Computed values

formula & symmetry & system & experimental value & method & remark & result \\
\hline
AlIn2P2As & P3m1 & - & - & LAK & - & strong-absorption onset (α = 10 μm⁻¹) 2.836 eV; reflectance at 589 nm 27.47 %; real part of the complex refractive index at 589 nm 3.199; extinction coefficient at 589 nm 0.100; real part of the complex refractive index at 193 nm 1.628; extinction coefficient at 193 nm 2.630 \\
C3H3BrN2O3 & P2_1/m & +0.5% (001) biaxial strain & - & HISS & - & average electron effective mass 4.05 m0 \\
FeTl2Se2 & Ibam & in the unit cell of K2FeSe2 & - & HISS & doubtful: it relaxed to a cell whose proportions differ from the given one's by over 8% & magnetic moment per atom 0.80 Bohr magnetons per atom \\
Sn8GePb7 & P-4 & at p = 0.5 GPa & - & DFT (PBEsol) & - & volume per atom 36.3 Å³ per atom \\
GaAlTi4 & Cmmm & - & - & DFT (PBEsol) & - & formation enthalpy -0.32 eV per atom \\
LiS & P6_3/mmc & - & - & WC & doubtful: it includes the strain energy of another functional's geometry & formation enthalpy -0.98 eV per atom \\
Mn2Ni5Sb & I4/mmm & - & - & hybrid DFT (HSE06) & - & largest single-site spin moment (m_max) 4.252 μB \\
Ni2PtGe4 & R-3m & - & - & DFT (PBEsol) & - & volume per atom 15.1 Å³ per atom \\
Sn4CoOs & I422 & - & - & PET-OMat-S (machine-learned potential) & without LO-TO splitting & top zone-centre optical mode 197 1/cm \\
WMo2Ge2 & P4/mbm & in the unit cell of Ti2WGe2 & - & PBEsol+DMFT & - & highest long-lived on-site d-electron moment in the paramagnetic (PM) phase 0.178 μB; maximum short-time (τ = 0) d-shell moment 1.776 μB; m*/m_band 1.125 \\
CuLaO3 & R-3c & uniaxially strained by -1% along [0001] & unstrained CuLaO3 (R-3c): volume = 11.54 Å³/atom (diffraction) & DFT (PBEsol) & - & volume per atom 11.3 Å³ per atom \\
Co7W & Fm-3m & - & - & PBEsol+DMFT & - & highest long-lived on-site d-electron moment in the paramagnetic (PM) phase 0.802 μB; maximum short-time (τ = 0) d-shell moment 1.639 μB; m*/m_band 1.818 \\
CoFe6Si & P4/mmm & - & - & OFR2 & - & calculated electronic band gap 0.00 eV \\
monoclinic NbAlO4 & - & uniaxially strained by +1.6% along [010] & - & PET-OMat-S (machine-learned potential) & - & volume per atom 12.3 Å³ per atom \\
NbCo3B2 & P6/mmm & - & - & DFT (PBEsol) & - & second-order elastic constant C33 464.2 GPa; second-order elastic constant C44 203.4 GPa; ν_VRH 0.252; polycrystalline longitudinal sound velocity 7.951 km s⁻¹; transverse wave speed c_T in a polycrystalline solid 4.577 km s⁻¹; Debye temperature from elastic constants 711.3 K \\
Co2Mn2Y & I4/mmm & -1% (110) biaxial strain & - & DFT (PBEsol) & doubtful & average DOS within approximately ±0.4 eV of the Fermi level 0.968 states/eV per atom; largest single-site spin moment (m_max) 2.458 μB; E(ε) − E(0) 2.299 meV/atom; average in-plane stress (σ_xx + σ_yy)/2 (tensile > 0) -2.324 GPa \\